With DFT (PBEsol), we obtain for Na2AgPO4 (space group I-42m) a volume of 14 Å³ per atom.
Calculations on BaSrAgBi (space group F$\bar{4}$3m) with r2SCAN meta-GGA yield a volume of 35 Å³ per atom.
With DFT (PBEsol), we obtain for ScGe2TaO8 (space group I-4m2) a volume of 11 Å³ per atom.
With SevenNet-l3i5 (machine-learned potential), we obtain for Zn$_6$ZrO$_8$ (space group Fm$\bar{3}$m) a volume of 11 Å³ per atom.
Calculations on Si$_3$Ge$_2$Sn (space group P3m1) with PET-OMat-S (machine-learned potential) yield a volume of 24 Å³ per atom.
With HSE06 hybrid DFT, we obtain for Rh2ZnB2 (rhodium zinc boride) (space group #139) a volume of 11 Å³ per atom.
With vdW-DF3-opt2, we obtain for Ti4N2PSe (space group P-6m2) a volume of 12 Å³ per atom.
With r2SCAN+D3(BJ), we obtain for Cd$_3$Mg$_2$Se$_2$Te$_3$ (space group R3m) a volume of 31 Å³ per atom.
Calculations on IrPtSn4 (space group P4/mmm) (-0.8% biaxial strain in the (001) plane) with DFT-LDA yield a volume of 21 Å³ per atom.
With DFT (PBEsol), we obtain for SrMn$_2$Sb$_2$ (space group I4/mmm) (at 0.5 GPa) a volume of 23 Å³ per atom.
Calculations on 211 MAX phase Ta$_2$AlC with r2SCAN+SOC yield a volume of 14 Å³ per atom.
With HSE06 hybrid DFT, we obtain for B2 ScRu (space group Pm-3m) a volume of 16 Å³ per atom. Measurements on it find a volume of 16.43 Å³/atom (diffraction).
With DFT-LDA, we obtain for rocksalt cadmium monosulfide (space group Fm$\bar{3}$m) (-0.5% biaxial strain in the (110) plane) a volume of 19 Å³ per atom. Measurements on unstrained CdS (F-43m) find a volume of 24.81 Å³/atom (diffraction).
Calculations on ordered Ta$_{0.5}$Nb$_{0.5}$As$_2$ (space group Cm) (+3% uniaxial strain along [001]) with HISS+SOC yield a volume of 18 Å³ per atom.
Calculations on Ge$_2$N$_2$S (space group I4/mmm) with r2SCAN meta-GGA yield a volume of 16 Å³ per atom.
Calculations on ordered Ba$_{0.875}$Sr$_{0.125}$O (space group P$\bar{6}$m2) with PBEsol+D3(BJ) yield a volume of 19 Å³ per atom.
With r2SCAN meta-GGA, we obtain for α-BaZrP$_2$O$_8$ a volume of 15 Å³ per atom.
With HSE06 hybrid DFT, we obtain for ScInSb2Te6 (space group Imm2) (remark: doubtful: it relaxed to a cell whose proportions differ from the given one's by over 8%) a volume of 33 Å³ per atom.
With r2SCAN+SOC, we obtain for Ti$_2$NbSn (space group Cmcm) a volume of 18 Å³ per atom.
Calculations on V$_4$WFe (space group Cmmm) with DFT (PBEsol) yield a volume of 13 Å³ per atom.
With r2SCAN meta-GGA, we obtain for elpasolite-type Cs$_2$AgInF$_6$ a volume of 19 Å³ per atom.
With DFT-LDA, we obtain for TiGeO$_4$ (space group I4$_1$/a) a volume of 9 Å³ per atom.
With SevenNet-0 (machine-learned potential), we obtain for Sr3PbO4 (space group Amm2) a volume of 18 Å³ per atom.
With r2SCAN-L, we obtain for Pt$_3$Se$_8$ (space group R$\bar{3}$) a volume of 21 Å³ per atom.